DFT results

compound & space group & method & E$_f$ [eV/atom] & measured \\
\hline
LiYSiO4 & P21/c & hybrid DFT (HSE06) & -3.1 & - \\
DyCrO$_4$ & I4$_1$/amd & r²SCAN+U & -2.8 & - \\
Ag$_3$Sb & Pmmn & DFT (r2SCAN) & 0.0 & formation enthalpy = 0.841 kJ/mol (extrapolated from 350–500 K, at 298 K, by a solid-state galvanic cell) \\
Sc2Rh5P2 & P4/mmm & DFT (r2SCAN) & -1.0 & - \\
Ta$_5$Mo$_4$Fe & R-3m & DFT (r2SCAN) & -0.1 & - \\
PdAs$_2$ & Pa-3 & r²SCAN+rVV10 & -0.4 & - \\
Mg$_9$Ge$_5$ & P6$_3$/m & DFT (r2SCAN) & -0.3 & - \\
GdTaO4 & P2/c & r²SCAN+rVV10 & -3.6 & - \\
Ba3Lu2O6 & Cmce & DFT (r2SCAN) & -3.3 & - \\
BiInO$_4$ & P2/c & r²SCAN+rVV10 & -1.4 & - \\
Zn3Ga2Se6 & R3 & DFT (r2SCAN) & -0.8 & - \\
Er$_2$AsCl$_2$ & P-3m1 & r²SCAN+rVV10 & -2.2 & - \\